Compound  Symmetry  Case  Theory  Remark  Result  experimental value
Pt₃SnS₄Se₄  No. 8  -  TASK  -  mh* (harmonic average over directions) 0.487 mₑ  -
Zn₂CdBe₂Se₅  No. 160  Beᵢ× center, 40-atom cell  GGA-PBEsol  -  theoretical widest DOS gap near the Fermi level EF 0.616 eV; theoretical highest occupied to lowest unoccupied eigenvalue gap 0.338 eV  -
SnGe₂Te₃  No. 8  C_Ge center (site 4 of 4), 1 in 12  DD-RSH-CAM  -  theoretical widest DOS gap near the Fermi level EF 0.225 eV; theoretical highest occupied to lowest unoccupied eigenvalue gap 0.225 eV  -
chalcopyrite silver aluminum sulfide  -  -  HSE  -  theoretical widest DOS gap near the Fermi level EF 3.158 eV; theoretical highest occupied to lowest unoccupied eigenvalue gap 3.158 eV  band gap = 3.13 eV (single crystal, room-temperature gap)
chalcopyrite copper gallium sulfide  -  Ca_Cu center, 1 in 10  HSE  doubtful: it includes the strain energy of another functional's geometry  ΔE_sub -0.3 eV  -
La₄B₂O₄N  No. 8  -  SevenNet-l3i5 (machine-learned potential)  -  polycrystalline transverse sound velocity 2.603 km s⁻¹; Debye temperature derived from elastic moduli 355.5 K  -
TiHf₂Te₆  No. 148  Te_Ti× center, 36-atom cell, from the pure elements  PET-OMat-S (machine-learned potential)  doubtful: it includes the strain energy of another functional's geometry  formation energy 3.0 eV  -
tetragonal zircon BiVO4  I41/amd  Ca substituting for Bi, 1 in 6  HSE  doubtful: it includes the strain energy of another functional's geometry  ΔE_sub -2.3 eV  -
Ga₄Cr₂Sc(101) surface  No. 139  11.8 Å film  r²SCAN  doubtful  theoretical band gap 0.0 eV  -
CuPN2  I-42d  Fe substituting for Cu, 1 in 8  GGA-PBEsol  -  ΔE_sub 1.1 eV  -
GeSiN₂O  No. 7  C_N center (site 1 of 4), 1 in 16  r²SCAN  -  total spin moment ms of the cell 1 μB; largest atomic spin magnetic moment 0.486 μB  -
Cd₃S₂Te  No. 43  -  HSE  -  volume 28 Å3/atom  -
Al₅FeSc  No. 123  Sc_Al× center (12-fold site), 28-atom cell, from the pure elements  rSCAN  doubtful: it includes the strain energy of another functional's geometry  formation energy 1.2 eV  -
TiMo2Se2Te4  P3m1  -  HSE  -  theoretical highest occupied to lowest unoccupied eigenvalue gap 0.038 eV  -
VHfN₂  No. 123  -  WC  -  D(E) averaged from about 0.4 eV below to about 0.4 eV above EF 0.777 states/eV per atom  -
CsNaPH  P3m1  Ge substituting for P, 16.7% Ge  HSE  -  theoretical widest DOS gap near the Fermi level EF 0.429 eV; theoretical highest occupied to lowest unoccupied eigenvalue gap 0.281 eV; total spin moment ms of the cell 1 μB; largest atomic spin magnetic moment 0.281 μB  -